## FrK5I6 in C2/m, No. 12
r²SCAN+rVV10 results
3p-projected electron count per K site in the occupied bands: 6.0
occupied K 3p band center relative to the valence band maximum: -12.36 eV
5p-projected electron count per I site in the occupied bands: 5.7
occupied I 5p band center relative to the valence band maximum: -0.56 eV

## Sr2Cu4ZnGe3 in P-4m2, No. 115
r²SCAN results
4p-projected electron count per Ge site in the occupied bands: 3.7
centre of gravity of the occupied Ge 4p states with respect to the Fermi energy: -2.66 eV

## CoAuSe2 in R-3m, No. 166
r²SCAN results
DOS(E_F): 0.047 per eV per atom

## CrTi2S4 in C2/m, No. 12
r²SCAN results
calculated E_gap: 0.00 eV

## Y3Rh2AuZn3 in P-62m, No. 189
r²SCAN results
modulus of rigidity: 35.8 GPa
Young modulus: 96.2 GPa
Poisson coefficient: 0.34
ρ: 8.25 g cm⁻³
bulk modulus (K): 101 GPa
elastic anisotropy index Aᵁ: 0.16

## Ta2RuTe4 in P-1
r²SCAN+rVV10 results
mean atoms-in-molecules (AIM) basin volume for Ru: 17.1 Å3
mean atoms-in-molecules (AIM) basin volume for Ta: 15.0 Å3
mean atoms-in-molecules (AIM) basin volume for Te: 34.2 Å3

## MgTiMo(PO4)3 in R3c, No. 161
r²SCAN+U results
heat of formation: -2.67 eV/atom

## GeO2 in P1, No. 1
r²SCAN results
mean atomic volume: 16.5 Å^3/atom
measured: GeO2 (P42/mnm): volume = 9.20 Å³/atom (diffraction)

## NH4N5 in Pcca, No. 54
r²SCAN+rVV10 results
incompressibility: 24 GPa

## Mg2Ir2Ge in C2/c, No. 15
r²SCAN results
unscreened Drude ħω_p: 1.82 eV
lowest of the three principal unscreened plasma energies: 1.37 eV
lowest volume plasmon energy E_p: 17.81 eV
solar absorptivity of the opaque material: 49 %
luminous transmittance T_lum for a 10 nm thin film: 29 %
width of the photon-energy range with hyperbolic dispersion: 0.00 eV

## Rh2Pd2Pt3 in C2/m, No. 12
r²SCAN results
total magnetic moment per atom: 0.53 μ_B/atom

## Y6C2ON2 in C2/m, No. 12
r²SCAN results
electric field gradient V_zz at C: 0.47 ×10²¹ V/m²
EFG asymmetry parameter η at the C site: 0.99
electric field gradient V_zz at O: -1.26 ×10²¹ V/m²
EFG asymmetry parameter η at the O site: 0.80
abs(C_Q) for O: 0.781 MHz
highest nuclear quadrupole resonance frequency of oxygen: 0.213 MHz

## CaPdZnSi2 in I-4m2, No. 119
r²SCAN results
interband ε_2 at 0.5 eV: 19
interband ε_2 at 0.75 eV: 28
interband ε_2 at 1 eV: 25
interband ε_2 at 1.25 eV: 14
interband ε_2 at 1.5 eV: 9.5
interband ε_2 at 2 eV: 10

## Ca3Au3Si in C2/m, No. 12
r²SCAN results
optical reflectivity R at 450 nm: 47 %
optical reflectivity R at 550 nm: 49 %
optical reflectivity R at 633 nm: 56 %
optical reflectivity R at 650 nm: 58 %

## FePtInO6 in P42nm, No. 102
r²SCAN+U shifted to the HSE06 gap results
calculated absorption onset energy minus bandgap: 0.08 eV
direct absorption edge (α = 10 μm⁻¹): 0.96 eV
absorption coefficient at 589 nm from direct transitions: 46 per μm
ideal solar cell efficiency η (thickness L = 0.5 μm, direct absorption): 26.6 %

## Sr2Pd2Sb3 in Cmcm, No. 63
r²SCAN+rVV10 results
mean atomic volume: 25.5 Å^3/atom

## AlTaCl8 in Cmcm, No. 63
r²SCAN+rVV10 results
mean atoms-in-molecules (AIM) charge on Al: 2.45 e
mean atoms-in-molecules (AIM) charge on Ta: 2.56 e
mean atoms-in-molecules (AIM) charge on Cl: -0.63 e

## LaMnFeSi2 in I-4m2, No. 119
r²SCAN results
logarithmic volume derivative of the magnetic moment: 0.99
bulk modulus (K): 91.7 GPa

## C10H16CdN2O4S4 in P-1, No. 2
r²SCAN+rVV10 results
energy above the convex hull: 218 meV per atom
cohesion energy: 4.32 eV/atom
ρ: 1.98 g cm⁻³

## C12H18Cl2N2O2 in P-1
r²SCAN+rVV10 results
modulus of rigidity: 6.0 GPa
Young modulus: 15.7 GPa
Poisson coefficient: 0.32
ρ: 1.45 g cm⁻³
bulk modulus (K): 13.6 GPa
elastic anisotropy index Aᵁ: 3.4

## Na2SnH2F8 in C2/m, No. 12
r²SCAN+SOC results
spin splitting of the valence band: 0.00 meV
spin-splitting parameter α of the valence band: 0.00 eV Å
conduction-band spin splitting: 0.00 meV
coefficient α of the linear-in-k spin splitting in the conduction band: 0.00 eV Å

## CaMn3N3 in P21/m, No. 11
r²SCAN results
elastic modulus c11: 202 GPa
elastic modulus c12: 46.5 GPa
elastic modulus c13: 64.3 GPa
elastic modulus c22: 205 GPa
elastic modulus c23: 51.6 GPa
elastic modulus c33: 190 GPa

## ZnTiV(PO4)3 in Cc, No. 9
r²SCAN+U results
energy above the convex hull: 16 meV per atom
ρ: 3.43 g cm⁻³

## K3ThCl7 in Cm, No. 8
r²SCAN+rVV10 results
valence-band separation E_v1 − E_v2: 0.01 eV